First-principles data

ZrPt5Ag2 (space group I4/mmm, no. 139) / EAM (force field) (remark: without LO-TO splitting) / highest zone-center phonon: 203 cm⁻¹
CuMnO2 (space group P-1, no. 2), +2% uniaxial strain along [100] / vdW-DF2 / hole mass (harmonic mean over directions): 1.857 m_e / largest spin moment on one atom: 3.502 μB; vs measured: unstrained CuMnO2 (triclinic, magnetically ordered, P-1): ordered moment 3.05 μB (powder, for Mn, earlier neutron diffraction)
wurtzstannite Cu2CdGeS4, +1.6% uniaxial strain along [001] / r²SCAN / calculated smallest direct gap: 0.773 eV; vs measured: unstrained Cu2CdGeS4 (Pmn21): band gap 2.04 eV (powder, external quantum efficiency edge)
MgTiZn (space group P4/nmm), on the lattice of MgHfZn / r²SCAN / density of states within about 0.2 eV of the Fermi level: 0.679 states/eV per atom
ordered Sr0.5Ca0.5P2 (space group C2, no. 5), at 3 GPa / GGA-PBEsol (remark: doubtful: the k-mesh, or the interpolation on it, may be too coarse) / density of states within about 0.2 eV of the Fermi level: 0.255 states/eV per atom
PbHgS2 (space group P21/m) / HSEsol / electron effective mass: 0.18 electron masses
bcc Ar (space group Im-3m) / HSE06+D3 / calculated band gap: 10.2 eV; vs measured: Ar (Fm-3m): band gap 14.16 eV (limit of the j=3/2 exciton series)
Sn6Si3C (space group R3m, no. 160) / LDA (remark: doubtful: it includes the strain energy of another functional's geometry) / formation energy: 0.4 eV per atom
Ba3NbFe2S9 (space group P-3m1, no. 164), at 1 GPa / GGA-PBEsol / magnetic moment: 0.4 μB per atom
ScSb3Se4Te2, freestanding sheet / HSE / calculated band gap: 1.3 eV
SrAg2Sn2 (space group Pmmn) / r²SCAN / calculated band gap: 0.0 eV
Ca3YPt4 (space group I4/mmm) / GGA-PBEsol / formation energy: -0.9 eV per atom